fergusonite praseodymium orthoniobate by r²SCAN (remark: 4f levels left out) -> theoretical electronic band gap 4.24 eV
calcium manganese oxide [Pnma, #62] by r²SCAN+U+rVV10 -> heat of formation -2.56 eV per atom; vs measured: formation enthalpy = -1238 kJ/mol (powder)
potassium trifluoromethanolate [P2$_1$/c, #14] by r²SCAN+rVV10 -> heat of formation -2.18 eV per atom
rhombohedral Al4C3 [R-3m], (11-20) surface by DD-RSH-CAM, as a correction to r²SCAN -> ionization energy (IE) calculated with the DD-RSH-CAM hybrid functional 5.14 eV, electron affinity χ calculated with DD-RSH-CAM 2.82 eV
La2NpO6 [C2/m] by HSE (remark: the magnetic order is undecided) -> net magnetization 0.11 μB/atom
tricalcium dinitride [Ia$\bar{3}$, #206], neutral vacant nitrogen site by r²SCAN (remark: unsure) -> total magnetic moment difference (cell with one vacancy minus perfect cell) 0.00 μ_B
Lu$_3$BC$_3$(021) slab [Cmcm, #63] by r²SCAN -> E$_{surf}$ 1.64 J/m²
Ti$_7$SiO$_{16}$(010) slab [Pc, #7] by r²SCAN -> E$_{surf}$ 1.82 J/m²